DFT results

zinc-blende AlAs (F-43m) by r²SCAN => volume 22.9 Å³ per atom [measured: volume = 22.67 Å³/atom (diffraction)]
full-Heusler Ru2TiSi(100) surface, a half layer of Ru termination above TiSi by r²SCAN => displacement of surface ruthenium atoms away from the middle of the slab -0.23 Å
YPd2GeSi(001) surface (I4mm), Ge termination above 2 Pd by r²SCAN => E_vac − E_F 4.46 eV
intermetallic BaPtCd2(001) surface (Cmcm), Cd termination above BaPt by r²SCAN => tensile surface stress τ averaged over in-plane directions 0.3 N/m
magnesium nickel oxide MgNiO3 (R-3), (0001) surface, Mg termination above 3 O, from the bulk band edges by HSE06 => ionization potential (IP) 9.33 eV
Cd2(SO4)(OH)2 (C2/c), O_i defect by r2SCAN with HSE06 band edges => no. of unpaired e⁻ (charge +1) 1, no. of unpaired e⁻ (charge 0) 0.00, no. of unpaired e⁻ (charge -2) 0.00
2H-MoS2 (P63/mmc), In_Mo defect by HSE06 (remark: further charges may be stable) => (0/−) charge transition level above the VBM 0.45 eV, (0/−) charge transition level below the CBM 1.00 eV
SiC, Hf migration by the interstitial mechanism, 4H, charge 0 by RPA+ on r2SCAN's orbitals (remark: The lowest form's or the saddle's largest moves, in the smaller cell and then in HSE06, add up to over 0.8 Å, so HSE06's value is less sure; this method missed its lab check) => migration energy within the (0 0 1) plane 1.75 eV
Cd2SnSiP4 (I-4), self-trapped hole by r²SCAN (remark: no self-trapped carrier was found) => energy gain of the trapped state over the delocalized state 0.00 eV
yttrium zinc oxide Y2ZnO4 (C2/m), Y_Zn defect, under the most favorable growth conditions for the defect by r2SCAN with HSE06 band edges => ΔE_f(q = +1) with the Fermi energy at the VBM -1.48 eV, ΔE_f(q = 0) with the Fermi energy at the VBM 2.05 eV, ΔE_f(q = -1) with the Fermi energy at the VBM 5.32 eV, ΔE_f(q = -2) with the Fermi energy at the VBM 8.76 eV, ΔE_f(q = -3) with the Fermi energy at the VBM 12.33 eV
BaTe2F10 (C2/c) by r2SCAN+rVV10 => d_NN(Te–F) 1.92 Å, d_NN(Ba–F) 2.66 Å
PdGeO4 (C2/m), V_O defect, Wyckoff position 4i (0.11, 0, 0.38) by HSE06 (remark: further charges may be stable) => (2+/+) charge transition level above the VBM 0.20 eV, (2+/+) charge transition level below the CBM 2.91 eV, (+/0) charge transition level above the VBM 1.83 eV, (+/0) charge transition level below the CBM 1.28 eV
AlICl6 (P21), Mg_Al defect by HSE06 (remark: further charges may be stable) => (+/−) charge transition level above the VBM 1.02 eV, (+/−) charge transition level below the CBM 2.40 eV
paraelectric BaAl2O4(10-10) surface, Ba2O2 termination above Al2O and, on the other side, Al2O termination above 2 O by r²SCAN => surface energy averaged over both terminations 1.34 J/m^2, height of occupied surface states above the valence-band maximum (VBM) 0.91 eV, energy of the lowest unoccupied surface state below the CBM 0.21 eV, average isotropic surface stress (positive = tensile) 0.2 N/m
CoNi3Si8 (Pm-3m), dilute Ta solute by r²SCAN (remark: it replaces Si) => dissolution energy at saturation 1.99 eV, solute misfit volume 9.5 Å³ per solute atom, binding energy E_b of the most strongly bound adjacent solute–vacancy pair -0.03 eV
Ca4TiN4 (P-1), C on N's site, site 2i at 0.12 0.17 0.57 by r2SCAN with HSE06 band edges => ZPL energy for hole capture by the -1 charge state 1.36 eV, reorganisation energy λ for hole capture by a centre of charge -1 0.45 eV, average phonon energy ⟨ħω⟩ for hole trapping at a defect of charge -1 59 meV, lower bound on the electron–phonon coupling strength (Huang–Rhys S) for hole capture at defect charge -1 7.6, classical activation energy for non-radiative capture of a hole by the defect with charge -1 0.46 eV, PL peak position for radiative hole capture by the -1 charge state 0.91 eV
Y8GeP3S4(0001) surface (R-3m), 4 S termination above 4 Y by r²SCAN => E_vac − E_F 6.96 eV
rock-salt MgO, (Ga_Mg + Al_Mg) complex by HSE06 => binding energy of the complex for Fermi energy at the valence band edge (energy released on pairing) -0.41 eV, binding energy of the complex for Fermi energy at mid-gap (energy released on pairing) -0.41 eV, binding energy of the complex for Fermi energy at the conduction band edge (energy released on pairing) 0.37 eV, binding energy of the complex for neutral pair from neutral constituents (energy released on pairing) 1.46 eV
Tl3Cu3Ta2S8 (C2), S vacancy, site 4c at 0.17 1.0 0.93 by r2SCAN+rVV10 with HSE06 band edges (remark: further charges may be stable) => FWHM at 300 K of the luminescence from electron capture by a centre of charge +1 0.47 eV
strontium aluminum arsenide Sr3AlAs3 (Cmce), Co_Al defect, under the most favorable growth conditions for the defect by r2SCAN+rVV10 with HSE06 band edges => defect formation enthalpy with the Fermi energy at midgap 0.58 eV
D019 MoRh3(10-10) surface, 2 Rh termination above MoRh by r²SCAN => tensile surface stress τ averaged over in-plane directions 2.5 N/m
sillimanite (Al2SiO5) (Pnma), Ti on Al's site, site 4c at 0.15 0.25 0.36 by r2SCAN with HSE06 band edges => ZPL energy for hole capture by the 0 charge state 4.43 eV, reorganisation energy λ for hole capture by a centre of charge 0 1.55 eV, average phonon energy ⟨ħω⟩ for hole trapping at a defect of charge 0 82 meV, lower bound on the electron–phonon coupling strength (Huang–Rhys S) for hole capture at defect charge 0 19.0, classical activation energy for non-radiative capture of a hole by the defect with charge 0 1.34 eV, PL peak position for radiative hole capture by the 0 charge state 2.88 eV
BaMo2TeO9(001) surface (P21), Ba termination above O by r²SCAN => surface energy γ 0.49 J/m^2
Zr4SiC3 (P63/mmc) by r²SCAN => ΔE_f -0.94 eV/atom
diamond cubic Si, (Cr_i + Au_Si) complex by HSE06 => binding energy of the complex for Fermi energy at the valence band edge (energy released on pairing) 0.77 eV, binding energy of the complex for Fermi energy at mid-gap (energy released on pairing) 1.29 eV, binding energy of the complex for Fermi energy at the conduction band edge (energy released on pairing) 1.52 eV, binding energy of the complex for neutral pair from neutral constituents (energy released on pairing) 1.85 eV
PrOBr (P4/nmm), Cl_O defect by r2SCAN+rVV10 with HSE06 band edges (remark: further charges may be stable) => ZPL energy for hole capture by the 0 charge state 5.08 eV
strontium calcium selenide SrCaSe2 (P4/nmm), V_Se defect, Wyckoff position 2c at (0.25, 0.25, 0.38) by r2SCAN+rVV10 with HSE06 band edges (remark: further charges may be stable) => E_ZPL (electron capture, initial charge +2) 1.55 eV, reorganisation energy λ for electron capture by a centre of charge +2 0.52 eV, mean phonon energy E_ph for capture of an electron by the +2 charge state 21 meV, HR factor S, lower limit (e⁻ capture, charge state +2) 25.2, classical CC-diagram barrier to nonradiative electron trapping by a defect of charge +2 0.50 eV, luminescence peak if a centre of charge +2 captures an electron radiatively 1.02 eV
Rb2KScF6 (I4/m), (001) surface, ending in F over 2 Rb, from the bulk band edges by HSE06 => ionization potential (IP) 8.49 eV
intermetallic Ca2Ir3PdGa4(101) surface (P-4m2), 2 Ca termination above IrGa by r²SCAN => E_vac − E_F 2.57 eV
K2LiInAs2 (Cmce), V on Li's site by r2SCAN+rVV10 with HSE06 band edges => (2+/+) charge transition level above the VBM 0.46 eV, (2+/+) charge transition level below the CBM 0.95 eV, (+/0) charge transition level above the VBM 1.27 eV, (+/0) charge transition level below the CBM 0.14 eV
Cd0.75Ag0.25S (P63mc), random alloy by r2SCAN+rVV10 => ΔE_mix 36.2 meV per atom, interaction parameter Ω 0.386 eV per shared site, net spin magnetic moment per atom 0.00 Bohr magnetons per atom, density 4.88 g/cm^3, volume in excess of the Vegard's law prediction 0.4 %
intermetallic SrPtIn(001) surface (Pnma), In termination above Pt by r²SCAN => displacement of surface indium atoms away from the middle of the slab -0.10 Å